DFT results

platinum monoxide in P4_2/mmc; r2SCAN; volume: 13.0 Å³/atom; vs observed: volume = 12.34 Å³/atom (diffraction)
ZrGeTe4 in Cmc21, (110) surface, 7.7 Å film; PBEsol; electron affinity: 4.22 eV
(010)-oriented Hf2Zr3C2N3 surface in Immm, 4.6 Å thick layer; PET-OMAD-S (machine-learned potential); surface energy: 1.60 J/m2
BiSbTe2Se in R3m, atomically thin sheet, 1 monolayer; HSE06@PBE; calculated band gap: 1.25 eV
Ir2RuFe6Ni3 in Cmmm; r2SCAN; net moment: 1.93 μB/atom
LiMnO2 in P2/c, neutral Li-on-Mn antisite, 32-atom cell; PBE (remark: doubtful); net spin moment of the cell: 1.999 μB
Cr2SbBr2I in Pmm2, atomically thin sheet, 1 monolayer; rev-vdW-DF2; mean distance to the nearest neighbour: 2.592 Å; height between the outermost atoms: 5.954 Å; lattice constant a: 3.588 Å; lattice constant b: 5.658 Å
ordered Hf0.75Zr0.25N in P4/mmm, Zr_Hf^0 defect (site 2 of 2), supercell size: 32 atoms, reference: pure elements; LAK (remark: doubtful: it includes the strain energy of another functional's geometry); defect formation energy: -0.02 eV